At the SCAN level, Ta2ZnSn in No. 47 ((001) biaxial strain, ε = +0.8%) (remark: doubtful) shows an average Fermi velocity of 4.718 10⁵ m/s. According to PBEsol, Au6CdZrSe6 in No. 146 ((0001) biaxial strain, ε = -0.75%) has a calculated bandgap energy of 0.42 eV. At the MEAM (force field) level, Y3Pd4 in No. 148 shows a cell volume per atom of 20.3 Å3/atom. At the LDA level, 1T-TiSe2 in No. 164 ((0001) biaxial strain, ε = -2%) (remark: without LO-TO splitting) shows an ω_max(Γ) of 319 1/cm. According to PBEsol, Zn2SSe in No. 160 has an E − E(P3m1) of -3.22 meV atom⁻¹. Experiment gives Ag3SI (R3) a volume of 23.27 Å³/atom (diffraction). At the vdW-DF2 level, Ag3SI in No. 155 shows a cell volume per atom of 27.3 Å3/atom. At the PBEsol level, a freestanding sheet of WSe2 (isotropic in-plane strain of +0.5%) shows a lowest zone-center optical phonon frequency (negative if imaginary) of 174.1 1/cm. Measurements on unstrained SbI3Cl8 (P-1) find a volume of 31.29 Å³/atom (diffraction). At the PBE+D3 level, SbI3Cl8 in No. 2 (uniaxial [100] strain of +1%) shows a cell volume per atom of 33.5 Å3/atom. According to PBEsol, a freestanding sheet of WSeTe (isotropic in-plane strain of +3%) (remark: doubtful) has a CBM depth below vacuum of 3.64 eV. According to SevenNet-l3i5 (machine-learned potential), TiTaO4 in No. 115 (remark: without LO-TO splitting) has an ω_max(Γ) of 625 1/cm. According to PBE+D3(BJ), Pb3Ge8C in Pm (remark: doubtful: it includes the strain energy of another functional's geometry) has a formation energy from the elements of 0.37 eV per atom. According to r2SCAN, CaYSbS in P4/mmm has a formation energy from the elements of -1.81 eV per atom. According to r2SCAN, Hf3TiO8 in No. 10 (in the unit cell of Hf3ZrO8) has a mean nearest-neighbor separation of 2.063 Å and a ⟨d⟩ from the Ti site to its 6 NNs of 2.031 Å. According to PBEsol, Al2B3N5 in No. 5 ((001) biaxial strain, ε = +3%) has an electron effective mass of 0.40 mₑ. According to PET-OMat-S (machine-learned potential), HfSiO4 in No. 216 (uniaxial [111] strain of -3.6%) has a strain-induced change in total energy of 7.237 meV atom⁻¹ and an axial stress under uniaxial loading (tensile positive) of -2.693 GPa. According to PET-OMAD-S (machine-learned potential), Pb3C2Ge in No. 156 has a formation energy from the elements of 1.20 eV per atom. According to PET-OMAD-S (machine-learned potential), Ag6AlSb in No. 25 (remark: without LO-TO splitting) has an ω_max(Γ) of 215 1/cm. At the PBEsol level, PbZrO2Se in No. 123 (in the unit cell of BaZrO2Se) shows a calculated bandgap energy of 0.97 eV. According to PBEsol, Cs2IrCl6 in No. 225 has a DOS within ~0.2 eV of E_F of 0.743 states/eV per atom, a DOS spin polarization near E_F of -82.25 % and a maximum site-projected spin moment of 0.581 μB. According to MACE-MPA-0 (machine-learned potential), HgMg2S3 in No. 186 has a cell volume per atom of 24.5 Å3/atom. According to PET-MAD-S 1.6 (machine-learned potential), IrCS4 in No. 14 (uniaxial [100] strain of +1.5%) has a strain-induced change in total energy of 1.391 meV atom⁻¹ and an axial stress under uniaxial loading (tensile positive) of 1.658 GPa. In experiments on Cu2ZnSnS4 (tetragonal, I-4), the density is 4.49 g/cm³. At the rev-vdW-DF2 level, Cu2ZnSnS4 in No. 99 shows a D_calc of 4.420 g/cm^3, a mean nearest-neighbor separation of 2.392 Å, a cell parameter a of 4.658 Å, a lattice parameter c of 7.610 Å and a mean first-shell distance ⟨R⟩ for the S site of 2.357 Å. At the PBE level, SiGe in R-3m (+2% biaxial strain in the (0001) plane) shows a strain-induced change in total energy of 9.562 meV atom⁻¹ and an average in-plane stress (σ_xx + σ_yy)/2 (tensile > 0) of 3.354 GPa. According to revPBE, GeSiO4 in No. 9 ((001) biaxial strain, ε = +0.8%) has an electron effective mass of 0.77 mₑ. According to LDA, Ag4CuAl5 in P-6m2 has a DOS within ~0.2 eV of E_F of 0.262 states/eV per atom. According to WC, NaNbSe2 in No. 194 has a calculated bandgap energy of 0.45 eV. According to LDA, RuFe3C4 in R3 (-2.25% biaxial strain in the (11-20) plane) (remark: doubtful: the k-points may have missed a band edge, or a crossing of bands) has a calculated bandgap energy of 0.20 eV. In experiments on AlGaO3 (alloy, R-3c), the band gap is 6.45 eV (film, XPS energy-loss onset). At the HSE06@PBE level, AlGaO3 in No. 148 (+3% biaxial strain in (0001), no Poisson relaxation) shows a calculated lowest direct bandgap of 5.061 eV. According to PET-MAD-S 1.6 (machine-learned potential), InAl2AsSb2 in No. 8 has a cell volume per atom of 28.8 Å3/atom. At the PBE level, SnSi2O6 in No. 21 (remark: doubtful) shows a directional harmonic mean hole mass ⟨1/m_h*⟩⁻¹ of 2.012 mₑ. According to PBE, CdZnS2 in No. 156 (uniaxial [11-20] strain of +3%) has a directional harmonic mean hole mass ⟨1/m_h*⟩⁻¹ of 0.394 mₑ, a strain-induced change in total energy of 3.456 meV atom⁻¹ and an axial stress under uniaxial loading (tensile positive) of 1.728 GPa. At the PBE level, MgY2Te4 in No. 187 ((0001) biaxial strain, ε = +2%) shows a cell parameter a of 5.326 Å, a lattice parameter c of 11.97 Å, a D_calc of 4.024 g/cm^3, a mean nearest-neighbor separation of 2.884 Å, a shortest Mg–neighbor distance in the first coordination shell of 2.876 Å and a maximum distance from Mg to its first-shell neighbors of 3.075 Å.